Task: estimate the HSE06@PBE result for Al₃InN₄ (aluminum indium nitride) in Pm3̄m, no. 221 (under 3 GPa pressure).
Answer: calculated VBM–CBM gap 3.4 eV

Task: estimate the revPBE result for a freestanding sheet of chromium ditelluride.
Answer: work function φ 5.1 eV

Task: estimate the DFT (PBEsol) result for B2 HfRu in Pm3̄m, no. 221 (biaxially strained by -1% in the (110) plane).
Answer: ρ_calc 14.20 g/cm³, nearest-neighbor distance averaged over all atoms 2.752 Å, shortest center-to-vertex distance in the Ru coordination polyhedron 2.752 Å, first-shell Ru bond distance (max.) 2.786 Å and out-of-plane strain normal to (110) 0.862 %

Q: What does rigid-ion Morse (force field) give for Li8GeO6 in P63cm (+1% uniaxial strain along [1-100])?
A: The mean atomic volume is 10 Å³/atom.
When unstrained Li8GeO6 (P63cm) is measured, the volume is 9.37 Å³/atom (diffraction).

Task: estimate the hybrid DFT (HSE06) result for PbSnO₂ (lead tin oxide) in Cmc2₁, no. 36 (under 3 GPa pressure).
Answer: calculated minimum direct band gap 2.199 eV

Task: estimate the DFT (PBE) result for Sr₄ScNbO₈ (strontium scandium niobium oxide) in C2/m, no. 12 (remark: doubtful).
Answer: electron effective mass m* 0.75 m_e

Task: estimate the DFT (PBE) result for Fe4Ta2O9 in P-3c1 (-0.75% biaxial strain in the (0001) plane).
Answer: mean atomic volume 11 Å³/atom

Task: estimate the DFT (PBE) result for Ni₃Sn₂Sb₂ (nickel tin antimonide) in C2/m, no. 12 (remark: without LO-TO splitting).
Answer: highest-frequency Γ mode without LO–TO splitting 222 cm^-1

Task: estimate the DFT (PBE) result for the Ni-Cu-Al compound Ni₃Cu₂Al₅ in P4/mmm, no. 123 (under uniaxial strain of -3% in the [110] direction) (remark: doubtful: the k-mesh, or the interpolation on it, may be too coarse).
Answer: average DOS within approximately ±0.2 eV of the Fermi level 0.275 states/eV per atom

Q: What does revTPSS give for CuPt-ordered InGaSb₂ (biaxially strained by -2% in the (0001) plane)?
A: The calculated VBM–CBM gap is 0.0 eV.
In experiments on unstrained Ga0.5In0.5Sb (alloy, F-43m), the band gap is 0.43 eV.

Task: estimate the LAK result for PdAuSn6Bi2 in P2 (+2.4% biaxial strain in the (100) plane, other dimensions held) (remark: doubtful).
Answer: average DOS within approximately ±0.2 eV of the Fermi level 0.356 states/eV per atom

Task: estimate the DFT (PBE) result for Pb4S3Se in P2/c.
Answer: mean atomic volume 28 Å³/atom